Simulation summary

1. Bi2Sb2Se3Te3, two-dimensional crystal: HSE06@PBE (remark: doubtful) valence band maximum below the vacuum level 5.90 eV
2. InPt5P in P4/mmm, In-site Ag (Ag_In), site fraction 1/4: DFT (PBE) unit cell dimension a 3.975 Å, unit-cell parameter c 7.117 Å, average distance from the dopant site to its 12 nearest neighbors 2.875 Å, change in average atomic volume -0.450 %
3. RuTiBa2O6 in P4/mmm, Ti-site Bi (Bi_Ti), site fraction 1/4: DFT-LDA DOS near EF (about ±0.4 eV) 0.495 states/eV per atom, spin polarization around the Fermi energy 0.19 %, cell spin magnetic moment 1.128 μB, largest local spin magnetic moment μ_spin 0.199 μB
4. CsRb3F4 in Pm-3m: DFT (PBEsol) cell volume per atom 23.3 Å³ per atom
5. cotunnite-type CaH2 in Pnma, (100) surface, 11.8 Å film: DFT (PBE) electron affinity (EA) 2.22 eV
6. CdZn3S3Se in Cm: Stillinger-Weber (force field) GH 36.06 GPa, isotropic Young's modulus in the Voigt–Reuss–Hill (VRH) scheme 93.96 GPa, highest phonon frequency at q = 0 for the cell used in the calculation 450.2 cm⁻¹, mixing enthalpy with respect to Cm Zn4S3Se and Cm Cd4S3Se 14.34 meV/atom
7. L10 AuPd: AM05 Fermi velocity averaged over the Fermi surface 5.024 10⁵ m/s
8. CdTeMoO6 in P-421m: DFT-LDA theoretical E_gap 2.94 eV; vs experiment: band gap 3.59 eV (tetragonal)
9. Mo2HfSi6 in C222: PET-OMAD-S (machine-learned potential) formation energy per atom -0.55 eV atom⁻¹
10. wurtzite InSb in P63mc: DFT (PBEsol) cell volume per atom 34.7 Å³ per atom; vs experiment: InSb (F-43m): volume 33.85 Å³/atom (diffraction)
11. Ni: RPBE DOS near EF (about ±0.4 eV) 1.510 states/eV per atom, spin polarization around the Fermi energy -70.40 %, largest local spin magnetic moment μ_spin 0.664 μB; vs experiment: ordered moment 0.62 μB (for Ni, neutron scattering)
12. Al4N3P in P3m1, P-site S (S_P), site fraction 1/4: DFT (PBEsol) DOS near EF (about ±0.4 eV) 0.115 states/eV per atom
13. Al2TeSe in R3m, two-dimensional crystal, 2L: r2SCAN+rVV10 (remark: doubtful) valence band maximum below the vacuum level 5.34 eV
14. In3GaAl2As6 in Pm: PBE+D3 (remark: doubtful: the gap is so narrow that the bands may be inverted) electron effective mass 0.03 m0
15. SrLaSi4 in P2/c: DFT-LDA DOS near EF (about ±0.4 eV) 0.381 states/eV per atom, mixing enthalpy with respect to I41/amd SrSi2 and I41/amd LaSi2 0.999 meV/atom
16. GaSrGeH in P3m1, Sr-site Bi (Bi_Sr), site fraction 1/9: PBEsol+D3 (remark: doubtful: it includes the strain energy of another functional's geometry) energy of substitution 4.07 eV
17. Ga2TeSe in P-3m1, two-dimensional crystal, 3L: PBE+D3(BJ) theoretical direct band gap 0.884 eV; vs experiment: GaTe0.5Se0.5 (alloy, monoclinic, C2/m): band gap 1.8 eV (nanostructure, photoluminescence)
18. Au2O3(010) slab in Fdd2, 12.8 Å thick: BLYP valence band maximum below the vacuum level 6.35 eV
19. Sc2YN3(010) slab in Immm, 4.7 Å thick: DFT (PBEsol) electron affinity (EA) 2.73 eV
20. ZnMg3Si2O8 in P-3m1: DFT (PBEsol) average ε∞ 3.094, mean long-wavelength refractive index 1.759, signed birefringence (nε − nω) -0.031
21. Al6AsP2Sb3 in Cm: PET-OMat-S (machine-learned potential) cell volume per atom 25.8 Å³ per atom
22. B20 AlPt: PW91 (remark: doubtful) DOS near EF (about ±0.2 eV) 0.186 states/eV per atom
23. C40 MoSi2(0001) slab, 4.4 Å thick: vdW-DF-C09 (remark: doubtful: it includes the strain energy of another functional's geometry) γ_surf 2.60 J/m^2
24. AgCuO in P4322: HSEsol theoretical direct band gap 1.609 eV